Simulation summary

As measured, unstrained CsPbBr3 (Pnma) has a hole mass of 0.26 m_e (angle-resolved photoelectron spectroscopy). orthorhombic CsPbBr3 in Pnma (ε_[100] = +2%, uniaxial) was studied in PBEsol, where its directional harmonic mean hole mass ⟨1/m_h*⟩⁻¹ equals 1.444 m₀, its energy difference ΔE with respect to the unstrained lattice equals 0.468 meV per atom and its uniaxial stress (tension positive) equals 0.211 GPa.
Within GLLB-SC, Pb6SeS5 in C2/m (-1.5% isotropic strain within the (010) plane) is found to have a directional harmonic mean hole mass ⟨1/m_h*⟩⁻¹ of 0.170 m₀.
Within PBEsol, the tin sulfide SnS2 in I4/m (ε_[001] = -1.5%, uniaxial) is found to have a directional harmonic mean hole mass ⟨1/m_h*⟩⁻¹ of 0.661 m₀, an energy difference ΔE with respect to the unstrained lattice of 1.557 meV per atom and a uniaxial stress (tension positive) of -1.245 GPa.
Ge3Hf3N8 in P-6 was studied in PBE, where its directional harmonic mean hole mass ⟨1/m_h*⟩⁻¹ equals 1.339 m₀.
cubic perovskite CsGeCl3 was studied in AM05, where its directional harmonic mean hole mass ⟨1/m_h*⟩⁻¹ equals 0.080 m₀, its modulus of rigidity (Hill average) equals 15.55 GPa, its Young's modulus E in the Hill approximation equals 39.27 GPa, its elastic stiffness constant C11 equals 58.06 GPa and its elastic stiffness constant C12 equals 12.34 GPa.
Within rev-vdW-DF2, the strontium zirconium oxide SrZrO3 in Pnma (ε_[010] = -1.5%, uniaxial) (remark: doubtful) is found to have a directional harmonic mean hole mass ⟨1/m_h*⟩⁻¹ of 3.464 m₀.
the barium strontium hafnium oxide BaSr2Hf3O9 in P4/mmm was studied in PBEsol (remark: doubtful), where its directional harmonic mean hole mass ⟨1/m_h*⟩⁻¹ equals 1.242 m₀.
ScPb2NbO6 in Pmm2 (+1.6% uniaxial strain along [010]) was studied in LDA, where its directional harmonic mean hole mass ⟨1/m_h*⟩⁻¹ equals 0.494 m₀, its energy difference ΔE with respect to the unstrained lattice equals 2.314 meV per atom and its uniaxial stress (tension positive) equals 3.422 GPa.
Within PBE, the zinc cadmium copper fluoride ZnCdCu2F8 in Cccm (remark: doubtful) is found to have a directional harmonic mean hole mass ⟨1/m_h*⟩⁻¹ of 1.979 m₀.
LiCuHBr in P3m1 was studied in optB88-vdW, where its directional harmonic mean hole mass ⟨1/m_h*⟩⁻¹ equals 0.695 m₀.
Mg4HfSnO8 in C2/m was studied in PBEsol (remark: doubtful), where its directional harmonic mean hole mass ⟨1/m_h*⟩⁻¹ equals 2.094 m₀.
Within r²SCAN, Pb3ZrTi2O9 in Pmm2 (+3% biaxial strain in the (010) plane) is found to have a directional harmonic mean hole mass ⟨1/m_h*⟩⁻¹ of 0.562 m₀, an energy difference ΔE with respect to the unstrained lattice of 10.97 meV per atom and a mean in-plane stress σ_∥ (positive = tensile) of 4.256 GPa.
Within PBEsol, HScO2 in Pa-3 (on the lattice of HInO2) is found to have a directional harmonic mean hole mass ⟨1/m_h*⟩⁻¹ of 0.965 m₀.
Within PBEsol, In6P5As in P3m1 (remark: doubtful: the gap is so narrow that the bands may be inverted) is found to have a directional harmonic mean hole mass ⟨1/m_h*⟩⁻¹ of 0.083 m₀.
Within PBE+D3(BJ), Sn3S2Se4 in P3m1 (ε_[1-100] = -0.75%, uniaxial) is found to have a directional harmonic mean hole mass ⟨1/m_h*⟩⁻¹ of 0.607 m₀, an energy difference ΔE with respect to the unstrained lattice of 0.425 meV per atom and a uniaxial stress (tension positive) of -0.733 GPa.
Within PBE, the yttrium indium gallium oxide YInGa2O6 in P-3m1 is found to have a directional harmonic mean hole mass ⟨1/m_h*⟩⁻¹ of 1.957 m₀.